Calculated properties

Calculations on Zr2Mn3Ir [No. 194] with r2SCAN yield a compression modulus of 121 GPa.
Calculations on Mn8Co (100) [No. 139] with r2SCAN yield a surface energy σ of 1.55 J/m^2.
Calculations on Ga2Ti7O6 [C2/m] with r2SCAN yield a heat of formation of -2.35 eV/atom.
With linear response in r2SCAN, we obtain for Sr2CuSi3 [Fmmm] an electron-phonon coupling constant λ of 0.10.
With HSE06, we obtain for CdSnSbP [No. 9] a magnetic moment per atom of 0.00 Bohr magnetons per atom.
With HSE06, we obtain for CeU3O8 [No. 65] a theoretical E_gap of 1.66 eV.
Calculations on RbCd(SCN)3 [No. 14] with HSE06 yield a heat of formation of -0.10 eV/atom.
In the lab, Mn3Pt (Pm-3m) shows a bulk modulus of 111 GPa. With r2SCAN, we obtain for Mn3Pt [P63/mmc] a compression modulus of 120 GPa.
Calculations on NdCuTe2 [P21/c] with r2SCAN yield a mass density of 7.02 g/cc and an E_compound − E_competing phases of 28 meV per atom.
Calculations on TiGeO3 [No. 148] with r2SCAN yield a magnetic moment per atom of 0.00 Bohr magnetons per atom.
With derived from AMSET without the carriers' screening of phonons (r2SCAN's bands fitted to HSE06's, with spin-orbit coupling), and from the phonons' Boltzmann equation (r2SCAN+rVV10), we obtain for K2ThS3 [No. 12] a peak n-type ZT at 600 K with the lattice thermal conductivity scaled from 300 K of 0.184.
Calculations on Rb6Si10O23 [Amm2] with r2SCANh, of the electrons alone, at long wavelengths yield a birefringence of 0.006 and a refractive index of 1.527.
With Boltzmann equation in r2SCAN+rVV10, we obtain for chalcopyrite MgSnAs2 a κph anisotropy ratio (max/min, 300 K, r2SCAN-BTE) of 1.04, a κ_lat along the lowest-conductivity axis (T = 300 K, BTE, r²SCAN) of 12.88 W/mK, an average frequency-normalised phonon broadening at 300 K from r2SCAN including dispersion interactions of 0.8 % and a lattice thermal conductivity (κxx + κyy + κzz)/3 at 300 K (r2SCAN, BTE) of 13.06 W/mK.
With r2SCAN, we obtain for A15 Zr3Sn [Pm-3n] a spectral bandwidth of optical hyperbolicity of 0.00 eV, a C* (CIE L*C*h) of 8, a lightness index L* of 79, an a* (CIE 1976 L*a*b*) of 3, a b* of 7 and a lowest plasma energy ħω_p over all polarisations of 3.66 eV.
With r2SCAN, we obtain for Li2EuGeS4 (001) [No. 121] a surface energy σ of 0.59 J/m^2.
With HSE06, we obtain for ScAlO3 perovskite a theoretical direct band gap of 6.74 eV.
Experimentally, Lu2S3 (R-3c) has a density of 6.26 g/cm³ (rhombohedral, 298 K). With PBE0, we obtain for ε-Lu2S3 a theoretical direct band gap of 4.59 eV, a mass density of 6.19 g/cc and an E_compound − E_competing phases of 14 meV per atom.
With r2SCAN+U, we obtain for Na2LiMn(CO3)(PO4) [No. 1] a highest longitudinal piezoelectric charge constant of 8.1 pC/N, a maximum longitudinal piezoelectric stress coefficient of 0.40 C/m², a largest thin-film transverse piezoelectric coefficient e31,f of 0.39 C/m² and a hydrostatic piezoelectric coefficient dh of 4.5 pC/N.
Calculations on Gd2ZrO5 [No. 63] with r2SCAN yield a heat of formation of -3.72 eV/atom.
With HSE06, we obtain for HgBeSe2 [No. 122] a theoretical direct band gap of 1.89 eV, a mass density of 6.85 g/cc and an E_compound − E_competing phases of 34 meV per atom.
Measurements on In0.25Ga0.75N (alloy, wurtzite, P63mc) find a band gap of 2.71 eV (film, spectroscopic ellipsometry). With HSE06, we obtain for InGa3N4 [P-43m] a theoretical E_gap of 2.14 eV.
With r2SCAN+rVV10, we obtain for RbGa(SeO4)2 [No. 150] a magnetic moment per atom of 0.00 Bohr magnetons per atom.
With HSE06, we obtain for BiInSe [No. 62] a theoretical direct band gap of 1.14 eV.
With r2SCAN, we obtain for Nb6PdGa [Pm-3] a minimum plasma frequency over all directions of 3.47 eV, a largest principal plasma frequency of 3.47 eV, a plasma frequency for light polarized along a of 3.47 eV, a plasma frequency for light polarized along b of 3.47 eV, a c-axis plasma frequency of 3.47 eV and a vF (rms) of 2.62 10⁵ m/s.
Calculations on PdAuSb2 [P-3m1] with r2SCAN yield a volume of 22.2 Å³/atom.
With PBEsol, we obtain for InNb3N4 [No. 221] (wavelength: 633, thickness: 10) a mean absorption cross section per unit volume of a small sphere in water at wavelengths from 400 to 700 nm of 35.3 μm² per μm³, a mean absorption cross section per unit volume of a small sphere in water at wavelengths from 700 to 1350 nm of 1.23 μm² per μm³ and a mean imaginary relative permittivity ε″ due to interband transitions in the 800–2500 nm range of 35.3.
Calculations on Fe2O(BO3) [P21/c] (u: 4.0, double counting: following, bands: pbesol, kelvin: 600, wavelength: 633) with PBEsol+DMFT at 600 K with U = 4 eV and no U on the anions, paramagnetic, at long wavelengths (remark: with a gap that is probably too wide) yield a n(ω→0) from DMFT of 1.978.
With r2SCAN, we obtain for Ca3La2Sb3O14 [No. 12] (remark: the magnetic order is undecided) a highest magnetic moment on any atom of 0.20 μ_B, a magnetization of 0.04 T and an energy advantage of parallel spin alignment over the best alternative arrangement of 1 meV per magnetic atom.
With phonons at Γ and the response to a field (r2SCAN+rVV10), we obtain for ThSe2 [No. 62] an ε_static as supplied to AMSET of 26.6 and a polar phonon effective energy ħω_eff of 22 meV.
With r2SCAN+U, we obtain for Ni6GeO8 [No. 225] a theoretical E_gap of 3.56 eV.
With r2SCAN, we obtain for CdAlAsSe (01-18) [No. 160] a surface energy σ of 0.58 J/m^2.
Calculations on Sn5Te6 (110) [No. 12] with r2SCAN yield a surface energy σ of 0.20 J/m^2.